wurtzite-kesterite copper zinc silicon sulfide, +1% uniaxial strain along [100] by PBEsol → lowest optical-branch frequency at the BZ center (negative for an imaginary mode) 68.21 cm^-1, average ε∞ 7.775, mean long-wavelength refractive index 2.788
magnesium boron nitride (Mg3BN3) (space group P4/mmm, tetragonal), -1% biaxial strain in the (001) plane by r2SCAN → theoretical band gap Eg 0.73 eV
ReAg8 (space group I4/mmm, tetragonal) by AM05 → theoretical band gap Eg 0.00 eV
WC-type NbN (space group P-6m2), -2% biaxial strain in the (10-10) plane by PET-OMat-S (machine-learned potential) → cell volume per atom 10.8 Å^3/atom [measured: unstrained NbN (P-6m2): volume = 10.44 Å³/atom (diffraction)]
CuFeI4 (space group I-4, tetragonal) by r2SCAN (remark: not the ground state) → formation enthalpy -0.49 eV per atom
BeZn3TeS3 (space group R3m, rhombohedral) by PBEsol → C13 42.02 GPa, C33 136.9 GPa, C44 31.75 GPa, Hill-averaged Poisson ratio 0.290, longitudinal acoustic velocity (polycrystalline average) 5.157 km/s, transverse sound velocity vt of the polycrystalline aggregate 2.804 km/s
LaZnGa3 (space group I4mm, tetragonal) by PBEsol → lowest optical-branch frequency at the BZ center (negative for an imaginary mode) 51.85 cm^-1, ab-plane electron-phonon resistivity at 300 K 17.48 μΩ cm, phonon resistivity ρph parallel to c at T = 300 K 38.31 μΩ cm, electron-phonon coupling parameter 0.302, electronic mean free path at T = 300 K 11.14 nm
PbSiC (space group Cm) by PBEsol → theoretical band gap Eg 0.00 eV
BaPtSi3 (space group I4mm) by HISS+SOC → near-Fermi-level density of states (DOS, window half-width ≈ 0.2 eV) 0.268 states/eV per atom
V2W3N5 (space group P-6m2, hexagonal) by MS-PBEl → theoretical band gap Eg 0.00 eV
MgSc2GeO6 (space group P-3m1, trigonal) by SevenNet-l3i5 (machine-learned potential) → lowest optical-branch frequency at the BZ center (negative for an imaginary mode) 51.39 cm^-1
La5Te (space group P4/mmm, tetragonal) by PET-OMat-S (machine-learned potential) → lowest optical-branch frequency at the BZ center (negative for an imaginary mode) 43.05 cm^-1
TaVCSi (space group P-3m1, trigonal) by rSCAN (remark: doubtful: it includes the strain energy of another functional's geometry) → formation enthalpy -0.58 eV per atom
Mg2AgAlS4 (space group I-42m, tetragonal) by r2SCAN → formation enthalpy -1.30 eV per atom
SrRhGa (space group P4/nmm), -0.75% biaxial strain in the (001) plane by HISS → theoretical band gap Eg 0.00 eV
WZr4TiN6 (space group P4mm) by r2SCAN+D3(BJ)-ATM → near-Fermi-level density of states (DOS, window half-width ≈ 0.4 eV) 0.422 states/eV per atom